Benchmark for double perovskite Sr2CoMoO6 (I4/m)

### Formation energy
| source | value | notes |
|---|---|---|
| r2SCAN | -2.559 eV/atom | calculated |
| PBEsol | -2.341 eV/atom | calculated |
| experiment | -2423 kJ/mol, or -2.511 eV/atom | formation enthalpy, powder, 298.15 K, drop solution calorimetry |

### Lattice constant c
| source | value | notes |
|---|---|---|
| r2SCAN | 8.124 Å | calculated |
| experiment | 7.947 Å | 295 K, neutron powder diffraction |

### Lattice constant a
| source | value | notes |
|---|---|---|
| r2SCAN | 5.493 Å | calculated |
| experiment | 5.565 Å | tetragonal double perovskite, 298 K, neutron powder diffraction |
| experiment | 5.562 Å | 295 K, neutron powder diffraction |